Simulation summary

Formula & Space group & System & measured & Functional & Remark & Result \\
\hline
TaNb3C4 & C2/m & - & - & PET-OMat-S (machine-learned potential) & - & frequency of the lowest Γ-point optical mode (negative values denote imaginary frequencies) 89.43 cm⁻¹ \\
W2Mo2S3Se5 & Pm & +2.4% biaxial strain in the (001) plane, other dimensions held & - & GFN1-xTB (tight binding) & - & orientationally averaged effective hole mass (harmonic average) 1.013 m_e; strain energy 12.06 meV/atom; average in-plane stress (σ_xx + σ_yy)/2 (tensile > 0) 4.187 GPa \\
orthorhombic InS & Pnnm & under an applied pressure of 2 GPa & InS (Pnnm): a = 4.443, b = 10.642, c = 3.94 Å (diffraction, on the paper's own axes); InS (Pnnm) at ambient pressure: density 5.18 g/cm³ & PBEsol & - & a-axis lattice constant 4.126 angstrom; cell length b 10.73 angstrom; unit-cell edge length c 3.925 angstrom; mass per unit volume 5.612 g/cm^3; ⟨d_NN⟩ 2.508 angstrom; minimum distance from In to its nearest neighbors 2.508 angstrom \\
Al3Rh & Pm-3m & - & - & WC & doubtful & mean magnitude of the group velocity on the Fermi surface 5.892 10⁵ m/s \\
Zn2MgTe3 & P6_3mc & fixed CdZn2Te3 cell & - & r²SCAN & - & frequency of the lowest Γ-point optical mode (negative values denote imaginary frequencies) 22.02 cm⁻¹ \\
SbI3 & - & sheet, +0.8% biaxial strain in its plane & - & PBEsol & - & frequency of the lowest Γ-point optical mode (negative values denote imaginary frequencies) 26.39 cm⁻¹ \\
Ta7ZrC8 & I4/mmm & under biaxial strain of +2.4% in the (001) plane, other dimensions fixed & - & PBEsol & - & calculated band gap E_g 0.0 eV \\
MoHfN2 & P-6m2 & - & - & PET-MAD-S 1.6 (machine-learned potential) & - & average volume per atom 11 Å^3/atom \\
wurtzite ZnTe & P6_3mc & uniaxially strained by -2% along [0001] & ZnTe (P63mc): band gap 2.3 eV (nanostructure, micro-photoluminescence of single nanowires at room temperature) & HSE06@PBE & - & calculated band gap E_g 2.2 eV \\
alpha-MnS & Fm-3m & - & - & PBE & not the ground state & net spin moment 2.2 Bohr magnetons per atom \\
cubic SrTiO3 & Pm-3m & +0.75% biaxial strain in the (001) plane & unstrained SrTiO3 (cubic perovskite, Pm-3m): highest zone-centre phonon 546 cm⁻¹ (earlier experimental reports) & PBEsol & without LO-TO splitting & highest-frequency Γ mode without LO–TO splitting 534 cm⁻¹ \\
B2 NiAl & - & - & bulk modulus 166 GPa & EAM (force field) & - & bulk modulus B 100 GPa \\
β-Si3N4 & - & under biaxial strain of +2.4% in the (0001) plane, other dimensions fixed & unstrained Si3N4 (amorphous): band gap 5.0 eV (stoichiometric) & HSE06 & - & calculated band gap E_g 5.7 eV \\
GaAgPtMn & F-43m & - & - & PBEsol & - & average volume per atom 15 Å^3/atom \\
TiZrSr2O6 & P4/mmm & - & - & MACE-MPA-0 (machine-learned potential) & - & elastic modulus C44 82.95 GPa \\
Cu2PdCo3 & P3m1 & - & - & MACE-MPA-0 (machine-learned potential) & - & bulk modulus B 163 GPa \\
Al2SrB2S7 & R32 & - & - & rSCAN & - & conduction-band effective mass 0.96 m_e \\
CrYSi2O7 & Cmme & - & - & r²SCAN & - & maximum local spin moment 2.830 Bohr magnetons \\
ordered In0.5Al0.5N & P3m1 & - & - & LDA & doubtful: it includes the strain energy of another functional's geometry & E_f -0.9 eV atom⁻¹ \\
VTa3O10 & Pm & biaxially strained by -0.8% in the (001) plane & - & PBE & - & calculated E_g^dir 1.547 eV \\
Li4Mn4PAs3 & P4mm & - & - & PET-OMat-S (machine-learned potential) & - & G_VRH 36.93 GPa; VRH-averaged elastic modulus E 93.26 GPa; isotropic Poisson ratio (VRH) 0.263; polycrystalline longitudinal elastic wave velocity v_l 4.900 km/s; v_t (polycrystal) 2.780 km/s; Θ_D (elastic) 376.8 K \\
Ga2CS & P3m1 & biaxially strained by +2% in the (0001) plane & - & HSE06@PBE & - & calculated band gap E_g 1.7 eV \\
δ-SnAu & P6_3/mmc & sheared by +3% between the [0001] and [11-20] axes & - & PET-OMat-S (machine-learned potential) & without LO-TO splitting & highest-frequency Γ mode without LO–TO splitting 153 cm⁻¹ \\
VScLa2 & Pmm2 & - & - & PET-OMat-S (machine-learned potential) & - & average volume per atom 28 Å^3/atom \\
PtZrS2Se2 & - & two-dimensional crystal, biaxial in-plane strain ε = +1.6% & - & r²SCAN & - & orientationally averaged effective hole mass (harmonic average) 0.776 m_e \\
Sn2CoNa4 & C2/m & - & - & PBE & - & a-axis lattice constant 9.078 angstrom; cell length b 5.600 angstrom; unit-cell edge length c 14.42 angstrom; conventional-cell β 90.20 deg \\
zinc blende GaAs & F-43m & biaxially strained by -1% in the (110) plane & - & MACE-MPA-0 (machine-learned potential) & - & strain energy 1.985 meV/atom; average in-plane stress (σ_xx + σ_yy)/2 (tensile > 0) -1.362 GPa \\
rhombohedral Sb & R-3m & +2.25% shear strain between [0001] and [1-100] & unstrained Sb (A7 (Sb-I), R-3m): highest zone-centre phonon 149.8 cm⁻¹ (300 K, Raman spectroscopy) & LDA & without LO-TO splitting & highest-frequency Γ mode without LO–TO splitting 142 cm⁻¹ \\
SnHfSSe3 & P3m1 & biaxially strained by -2% in the (0001) plane & - & r2SCAN+D3(BJ) & - & orientationally averaged effective hole mass (harmonic average) 0.279 m_e; strain energy 9.919 meV/atom; average in-plane stress (σ_xx + σ_yy)/2 (tensile > 0) -3.248 GPa \\
ordered In0.5Ga0.5Sb & P3m1 & biaxially strained by +1% in the (0001) plane & - & CHGNet 0.3.0 (machine-learned potential) & without LO-TO splitting & highest-frequency Γ mode without LO–TO splitting 149 cm⁻¹ \\
AlAgSSe & R3m & biaxially strained by +3% in the (0001) plane & - & revPBE+D3(BJ) & - & average volume per atom 23 Å^3/atom \\
ordered Ga0.5Al0.5Sb & P3m1 & - & - & GLLB-SC & - & calculated E_g^dir 0.302 eV \\